HSE06 hybrid DFT predicts that TiGeO4 [P2/c] has a calculated largest eigenvalue gap in the neighborhood of the Fermi level of 4.004 eV and a calculated gap between the highest occupied and lowest unoccupied levels of 4.004 eV.

HSE06 hybrid DFT gives a Zn atom occupying an Al lattice site (next to 4 As) in Al3As2Sb [Pmn21] (Zn doping level: 2.78%) (remark: doubtful: the run may have ended in a false, metastable or unconverged electronic or spin state) a calculated largest eigenvalue gap in the neighborhood of the Fermi level of 1.172 eV.

HISS gives CuTa2O6 [Immm] (remark: doubtful) a calculated largest eigenvalue gap in the neighborhood of the Fermi level of 3.992 eV. In the lab, CuTa2O6 (phase not stated) shows a band gap of 2.4 eV.

RS-DDH predicts that a Fe atom occupying a Ga lattice site in beta-GaS (sublattice concentration 1/16) (remark: doubtful) has a calculated largest eigenvalue gap in the neighborhood of the Fermi level of 1.188 eV. As measured, undoped GaS (2H beta layered hexagonal, P63/mmc) has a band gap of 2.58 eV (300 K, optical absorption).

DFT-LDA predicts that a neutral Ga vacancy (site 2 of 4) in InGa7P8 [Amm2] (32-atom cell) has a calculated largest eigenvalue gap in the neighborhood of the Fermi level of 1.049 eV and a calculated gap between the highest occupied and lowest unoccupied levels of 0.000 eV.

HSE06 hybrid DFT predicts that a Lu atom occupying a Mg lattice site in orthorhombic MgSiN2 [Pna21] (sublattice concentration 1/8) has a calculated largest eigenvalue gap in the neighborhood of the Fermi level of 4.412 eV, a calculated gap between the highest occupied and lowest unoccupied levels of 0.425 eV, a net spin magnetization integrated over the cell of 1 Bohr magnetons and a max. atomic spin moment ms of 0.161 Bohr magnetons. When undoped MgSiN2 (wurtzite-type superstructure, orthorhombic, Pna21) is measured, the band gap is 5.6 eV (powder, X-ray absorption and emission spectroscopy).

B3PW91 gives weberite-type AlZnAg2F7 a calculated largest eigenvalue gap in the neighborhood of the Fermi level of 4.052 eV and a calculated gap between the highest occupied and lowest unoccupied levels of 4.052 eV.

DFT-LDA predicts that S substituting for O (5-fold site) in NaLaTiO4 [P4/nmm] (6.25% S) has a calculated largest eigenvalue gap in the neighborhood of the Fermi level of 2.003 eV and a calculated gap between the highest occupied and lowest unoccupied levels of 2.003 eV.

TPSSh gives a N atom occupying an O lattice site in NaO [P63/mmc] (sublattice concentration 1/16) a calculated largest eigenvalue gap in the neighborhood of the Fermi level of 1.267 eV, a calculated gap between the highest occupied and lowest unoccupied levels of 0.000 eV, a net spin magnetization integrated over the cell of 1 Bohr magnetons and a max. atomic spin moment ms of 0.500 Bohr magnetons.

HSE06 hybrid DFT gives a neutral N-site vacancy in CoLiCs2C6N6 [Fm-3m] (32-atom host supercell) (remark: doubtful) a calculated largest eigenvalue gap in the neighborhood of the Fermi level of 2.106 eV.

DFT (PBEsol) predicts that spinel SnInCuS4 [Imma] has a calculated largest eigenvalue gap in the neighborhood of the Fermi level of 0.446 eV and a calculated gap between the highest occupied and lowest unoccupied levels of 0.446 eV. In experiments on SnInCuS4 (alloy, Fd-3m), the band gap is 1.58 eV (80 K, photoluminescence).

r2SCAN+SOC gives an As atom occupying a Ge lattice site (site 3 of 3) in Si6Ge5Sn [P-4m2] (sublattice concentration 1/20) a calculated largest eigenvalue gap in the neighborhood of the Fermi level of 0.296 eV and a calculated gap between the highest occupied and lowest unoccupied levels of 0.000 eV.

revPBE0 predicts that a Mn atom occupying a Mo lattice site in alpha-MoO3 (Mn doping level: 25%) has a calculated largest eigenvalue gap in the neighborhood of the Fermi level of 2.396 eV, a calculated gap between the highest occupied and lowest unoccupied levels of 2.396 eV, a net spin magnetization integrated over the cell of 1 Bohr magnetons and a max. atomic spin moment ms of 1.325 Bohr magnetons. Experiment gives undoped MoO3 (orthorhombic layered, Pnma) a band gap of 3.0 eV.

HSE06 hybrid DFT gives a Cu atom occupying a Mg lattice site in Ti2MgCaO6 [R3] (sublattice concentration 1/4) (remark: doubtful) a calculated largest eigenvalue gap in the neighborhood of the Fermi level of 2.907 eV.

HSE06 hybrid DFT predicts that a Sn atom occupying an As lattice site in CuAg2AsSe4 [I-4] (sublattice concentration 1/5) has a calculated largest eigenvalue gap in the neighborhood of the Fermi level of 0.531 eV and a calculated gap between the highest occupied and lowest unoccupied levels of 0.000 eV.

DD-RSH-CAM gives Si substituting for P in Rb2Mg3GeP4 [C222] (1 in 16) a calculated largest eigenvalue gap in the neighborhood of the Fermi level of 1.320 eV, a calculated gap between the highest occupied and lowest unoccupied levels of 1.320 eV, a net spin magnetization integrated over the cell of 1 Bohr magnetons and a max. atomic spin moment ms of 0.202 Bohr magnetons.

CAM-B3LYP predicts that a Sn atom occupying a Pb lattice site in Cd3PbSSe3 [Pmm2] (sublattice concentration 1/4) has a calculated largest eigenvalue gap in the neighborhood of the Fermi level of 3.639 eV and a calculated gap between the highest occupied and lowest unoccupied levels of 3.639 eV.

HSE06 hybrid DFT gives an I atom occupying a Se lattice site (site 1 of 2) in ordered ZnSe0.5Te0.5 [P1] (sublattice concentration 1/8) a calculated largest eigenvalue gap in the neighborhood of the Fermi level of 1.948 eV and a calculated gap between the highest occupied and lowest unoccupied levels of 0.000 eV. In experiments on undoped ZnSe0.5Te0.5 (alloy, F-43m), the band gap is 2.12 eV.

HSE06 hybrid DFT predicts that Ga5AuTe8 [P-42m] has a calculated largest eigenvalue gap in the neighborhood of the Fermi level of 0.925 eV and a calculated gap between the highest occupied and lowest unoccupied levels of 0.925 eV.

HSE06 hybrid DFT predicts that K2BaThS4 [P2/m] has a calculated largest eigenvalue gap in the neighborhood of the Fermi level of 3.218 eV and a calculated gap between the highest occupied and lowest unoccupied levels of 3.218 eV.

r2SCAN+D3(BJ) predicts that a Br atom occupying a S lattice site (site 3 of 3) in Hg2CdS3 [Cc] (sublattice concentration 1/18) has a calculated largest eigenvalue gap in the neighborhood of the Fermi level of 0.381 eV and a calculated gap between the highest occupied and lowest unoccupied levels of 0.000 eV.

PBEsol+D3(BJ) gives a neutral Se-on-S antisite in Ga4Se3S [Pmn21] (32-atom cell) a calculated largest eigenvalue gap in the neighborhood of the Fermi level of 1.023 eV and a calculated gap between the highest occupied and lowest unoccupied levels of 1.023 eV.

HSE06 hybrid DFT predicts that AgGa3As2Se2 [P-4m2] has a calculated largest eigenvalue gap in the neighborhood of the Fermi level of 0.977 eV and a calculated gap between the highest occupied and lowest unoccupied levels of 0.977 eV.

HSEsol gives antiferrodistortive TiSrO3 a calculated largest eigenvalue gap in the neighborhood of the Fermi level of 3.286 eV and a calculated gap between the highest occupied and lowest unoccupied levels of 3.286 eV. Experiment gives it a band gap of 3.26 eV (perovskite, single crystal, 3 K, optical absorption).